Computed values

Sc2IrCrO8 (Cmmm) by r2SCAN -> cell parameter a 6.489 Å, lattice parameter b 6.680 Å, length of lattice vector c 6.194 Å, density 5.717 g/cm3, average nearest-neighbor distance 1.922 Å
Nb3 O8 V1 (Pmmm, orthorhombic) by r2SCAN -> cell parameter a 3.013 Å, lattice parameter b 6.742 Å, length of lattice vector c 6.808 Å, density 5.496 g/cm3, average nearest-neighbor distance 1.997 Å, shortest Nb–X distance (X in the first shell) 1.978 Å
Sn2BiSbTe5 (P1) by r2SCAN -> cell parameter a 7.705 Å, lattice parameter b 7.716 Å, length of lattice vector c 11.79 Å, density 6.399 g/cm3, average nearest-neighbor distance 2.978 Å
ordered RhIn$_{0.25}$Al$_{0.75}$ (P4/mmm, tetragonal), (001) in-plane biaxial strain of -2% by r2SCAN -> cell parameter a 4.182 Å, length of lattice vector c 6.388 Å, density 9.026 g/cm3, average nearest-neighbor distance 2.604 Å, shortest Al–X distance (X in the first shell) 2.575 Å, largest Al–ligand distance in the first coordination shell 3.194 Å
Al1 Ni2 V1 (P4/mmm, tetragonal), (001) in-plane biaxial strain of +1% by r2SCAN -> cell parameter a 2.676 Å, length of lattice vector c 6.571 Å, density 6.891 g/cm3, average nearest-neighbor distance 2.481 Å, shortest Al–X distance (X in the first shell) 2.456 Å, largest Al–ligand distance in the first coordination shell 2.676 Å
Se6 Ti1 Zr2 (P-31m, trigonal) by r2SCAN+rVV10 -> cell parameter a 6.441 Å, length of lattice vector c 6.150 Å, density 5.292 g/cm3, average nearest-neighbor distance 2.606 Å
Ba2 Fe1 Nb1 O6 (P4/mmm, tetragonal), P4/mmm symmetry prior to optimization by r2SCAN -> cell parameter a 4.032 Å, length of lattice vector c 8.266 Å, density 6.417 g/cm3, average nearest-neighbor distance 2.149 Å, minimum nearest-neighbour distance for Fe 2.016 Å
C$_{5}$H$_{4}$O$_{3}$ (P2$_{1}$/c, monoclinic), 6 GPa by HSE06+D3 -> cell parameter a 4.770 Å, lattice parameter b 5.440 Å, length of lattice vector c 14.64 Å, density 1.970 g/cm3, average nearest-neighbor distance 1.138 Å, shortest C–X distance (X in the first shell) 1.070 Å; vs experiment: C5H4O3 (P21/c): a = 5.108, b = 5.854, c = 16.014 Å (120 K, X-ray diffraction, on the paper's own axes)
C$_{29}$H$_{23}$OP (Cc, monoclinic) by rVV10 -> cell parameter a 15.61 Å, lattice parameter b 9.664 Å, length of lattice vector c 15.04 Å, density 1.285 g/cm3, average nearest-neighbor distance 1.150 Å, conventional-cell β 107.6 deg; vs experiment: a = 15.88, b = 9.954, c = 15.133 Å (single crystal, 273 K, single-crystal X-ray diffraction, on the paper's own axes)
Al1 Cl1 Se1 (Pmmn, orthorhombic), 2 GPa by HSE06+D3 -> cell parameter a 3.441 Å, lattice parameter b 5.090 Å, length of lattice vector c 7.014 Å, density 3.823 g/cm3, average nearest-neighbor distance 2.384 Å, shortest Cl–X distance (X in the first shell) 2.341 Å; vs experiment: Al1 Cl1 Se1 (monoclinic, P21/m) at ambient pressure: density 2.43 g/cm³
Fe3 Ir2 Ni6 Pd1 (Pmm2, orthorhombic) by PBEsol -> cell parameter a 3.587 Å, lattice parameter b 3.615 Å, length of lattice vector c 10.82 Å, density 11.96 g/cm3, average nearest-neighbor distance 2.512 Å, shortest Ni–X distance (X in the first shell) 2.450 Å
Fe1 Ir1 La1 Si2 (I-4m2, tetragonal) by r2SCAN -> cell parameter a 4.104 Å, length of lattice vector c 10.11 Å, density 8.640 g/cm3, average nearest-neighbor distance 2.523 Å
C6 Cl2 N2 S4 (P2$_{1}$/c, monoclinic), 4 GPa by r2SCAN+D3(BJ) -> cell parameter a 3.509 Å, lattice parameter b 7.513 Å, length of lattice vector c 15.20 Å, density 2.509 g/cm3, average nearest-neighbor distance 1.486 Å, shortest Cl–X distance (X in the first shell) 1.702 Å; vs experiment: C6 Cl2 N2 S4 (P21/c): a = 3.85, b = 7.958, c = 15.528 Å (293 K, X-ray diffraction, on the paper's own axes)
C7H5NO5 (P-1), -1.6% biaxial strain in the (100) plane by HSE06+D3 -> cell parameter a 5.179 Å, lattice parameter b 8.655 Å, length of lattice vector c 9.146 Å, density 1.728 g/cm3, average nearest-neighbor distance 1.151 Å, shortest C–X distance (X in the first shell) 1.078 Å; vs experiment: C7H5NO5 (P-1): a = 5.123, b = 8.776, c = 9.268 Å (120 K, X-ray diffraction, on the paper's own axes)
As1 Au2 Ba2 Bi1 Pt2 Sb2 (Pm, monoclinic) by r2SCAN -> cell parameter a 4.875 Å, lattice parameter b 4.812 Å, length of lattice vector c 10.73 Å, density 10.47 g/cm3, average nearest-neighbor distance 2.811 Å, conventional-cell β 90.47 deg
Sb4 Sc2 Zn1 (P-4m2, tetragonal) by r2SCAN -> cell parameter a 4.177 Å, length of lattice vector c 9.770 Å, density 6.258 g/cm3, average nearest-neighbor distance 2.860 Å, shortest Sb–X distance (X in the first shell) 2.643 Å, largest Sb–ligand distance in the first coordination shell 3.144 Å
Mo4 Si3 W1 (I4/mcm, tetragonal) by r2SCAN -> cell parameter a 9.629 Å, length of lattice vector c 4.936 Å, density 9.462 g/cm3, average nearest-neighbor distance 2.510 Å, shortest Si–X distance (X in the first shell) 2.468 Å, largest Si–ligand distance in the first coordination shell 2.820 Å
La2NiCdO6 (R-3), R-3 order with 57% unlike pairs by r2SCAN -> cell parameter a 5.757 Å, length of lattice vector c 13.25 Å, density 7.140 g/cm3, average nearest-neighbor distance 2.022 Å
Ag6 Au2 Sb1 (Immm, orthorhombic) by r2SCAN -> cell parameter a 3.028 Å, lattice parameter b 8.771 Å, length of lattice vector c 12.42 Å, density 11.71 g/cm3, average nearest-neighbor distance 2.865 Å
Al3 As2 In4 P5 (R3m, rhombohedral), 6 GPa by HSE06 -> cell parameter a 3.983 Å, length of lattice vector c 68.50 Å, density 4.471 g/cm3, average nearest-neighbor distance 2.399 Å, shortest P–X distance (X in the first shell) 2.309 Å, largest P–ligand distance in the first coordination shell 2.503 Å
F11 Hf2 Mn1 Na1 (C2/m, monoclinic) by PBE+U -> cell parameter a 9.273 Å, lattice parameter b 6.894 Å, length of lattice vector c 7.826 Å, conventional-cell β 115.8 deg
ordered MgAl$_{1.5}$Ga$_{0.5}$O$_{4}$ (R-3m, rhombohedral) by r2SCAN -> cell parameter a 5.739 Å, length of lattice vector c 14.23 Å, density 4.017 g/cm3, average nearest-neighbor distance 1.927 Å
alpha-Sn (Fd-3m, cubic) by r2SCAN -> cell parameter a 6.566 Å, density 5.570 g/cm3, average nearest-neighbor distance 2.843 Å, minimum nearest-neighbour distance for Sn 2.843 Å; vs experiment: a = 6.483 Å (90 K), density 5.75 g/cm³ (grey tin, 293 K)
Au1 Cu2 Sn4 (R-3m, rhombohedral) by r2SCAN -> cell parameter a 4.371 Å, length of lattice vector c 26.96 Å, density 8.921 g/cm3, average nearest-neighbor distance 2.718 Å
C12H16Cl2AuN4O2 (P-1), under biaxial strain of +1.6% in the (001) plane by r2SCAN+D3(BJ) -> cell parameter a 3.858 Å, lattice parameter b 8.044 Å, length of lattice vector c 12.31 Å, density 2.270 g/cm3, average nearest-neighbor distance 1.243 Å, shortest Cl–X distance (X in the first shell) 2.519 Å
Ba1 Bi2 Ni1 (Cmcm, orthorhombic) by PBEsol -> cell parameter a 4.906 Å, lattice parameter b 18.32 Å, length of lattice vector c 4.969 Å, density 9.130 g/cm3, average nearest-neighbor distance 2.854 Å
ordered Cd$_{0.25}$Hg$_{0.75}$Te (Amm2, orthorhombic) by r2SCAN -> cell parameter a 4.651 Å, lattice parameter b 9.293 Å, length of lattice vector c 13.14 Å, density 7.160 g/cm3, average nearest-neighbor distance 2.844 Å
Mg4 Ni1 Pt1 S8 (C2/m, monoclinic) by r2SCAN -> cell parameter a 12.68 Å, lattice parameter b 7.110 Å, length of lattice vector c 7.297 Å, density 3.721 g/cm3, average nearest-neighbor distance 2.372 Å, conventional-cell β 124.5 deg
ordered TaW$_{0.8}$Mo$_{0.2}$ (P4/mmm, tetragonal), uniaxial strain ε = -3% along [110] by r2SCAN -> cell parameter a 3.199 Å, length of lattice vector c 16.26 Å, density 17.35 g/cm3, average nearest-neighbor distance 2.742 Å, shortest W–X distance (X in the first shell) 2.744 Å, largest W–ligand distance in the first coordination shell 2.831 Å
Pd1 S2 (Pnnm, orthorhombic) by r2SCAN -> cell parameter a 4.819 Å, lattice parameter b 5.760 Å, length of lattice vector c 3.839 Å, density 5.316 g/cm3, average nearest-neighbor distance 2.161 Å, shortest S–X distance (X in the first shell) 2.023 Å; vs experiment: Pd1 S2 (orthorhombic, Pbca): density 4.71 g/cm³
Ir1 Ni1 Si4 (R-3m, rhombohedral), uniaxial strain ε = +1.6% along [0001] by r2SCAN -> cell parameter a 3.896 Å, length of lattice vector c 19.53 Å, density 7.050 g/cm3, average nearest-neighbor distance 2.370 Å, shortest Si–X distance (X in the first shell) 2.344 Å, largest Si–ligand distance in the first coordination shell 2.739 Å
Bi1 Sc1 Zr1 (I4/mmm, tetragonal) by r2SCAN -> cell parameter a 4.242 Å, length of lattice vector c 16.21 Å, density 7.862 g/cm3, average nearest-neighbor distance 3.009 Å